Calculated properties

- FeSrCO2 (P4/mmm): PBE magnetic moment per atom 0.34 μB/atom
- VCoAs2 (Pmn21): r²SCAN electronic density of states near the Fermi level (within about 0.2 eV) 0.148 states/eV per atom, electron spin polarization in an energy window around EF -8.67 %, largest single-site spin moment (m_max) 1.342 μB
- CdPbS2 (Cm): HSE06@PBE calculated band gap 1.60 eV
- K2TaNbO6 (R3m): PBEsol electron band mass 0.47 m0
- Al2YLuO6 (P-3m1): SevenNet-0 (machine-learned potential) ΔHf -3.31 eV atom⁻¹
- NaMg (Pmmn): MACE-MPA-0 (machine-learned potential) volume per atom 28.0 Å³ per atom
- NaCl-type SrTe: HSE06 calculated direct gap Eg,dir 3.065 eV; vs expt.: smallest direct gap 3.6 eV (optical spectroscopy)
- SnTiPb2O6 (Pmm2), +0.75% biaxial strain in the (100) plane: PBE volume per atom 13.9 Å³ per atom
- Nb2TaSrO6 (Amm2), -0.8% uniaxial strain along [001]: LDA volume per atom 12.2 Å³ per atom
- Nb2Hf3C5 (R-3m): MACE-MPA-0 (machine-learned potential) isotropic shear modulus μ (Hill approximation) 192.4 GPa, Hill Young's modulus EH 474.1 GPa, elastic tensor component C11 541.2 GPa, elastic tensor component C12 159.9 GPa, elastic tensor component C13 179.4 GPa, elastic tensor component C33 533.8 GPa
- SnK2Br6 (P21/c), -1% biaxial strain in the (001) plane: vdW-DF-C09 calculated direct gap Eg,dir 1.695 eV
- In2Ga2PAs3 (Pm): PBEsol (remark: doubtful: the gap is so narrow that the bands may be crossed or inverted) calculated band gap 0.06 eV
- Cd2Mg2S3Te (P3m1): r²SCAN ΔHf -1.11 eV atom⁻¹
- Mo2WTaC4 (P-6m2), -1.5% uniaxial strain along [1-100]: PET-OMat-S (machine-learned potential) E_strained − E_unstrained 1.062 meV per atom, σ (uniaxial, tension positive) -1.953 GPa
- ordered InSb0.6As0.4 (I-4m2), -1.5% biaxial strain in the (001) plane: PBE average in-plane normal stress (+ tensile, − compressive) -0.928 GPa
- TaGaSr2O6 (P4/mbm): PBEsol volumetric mass density 7.098 g/cm3, mean nearest-neighbor separation 2.085 Å, a-axis lattice constant 5.510 Å, lattice parameter c 8.043 Å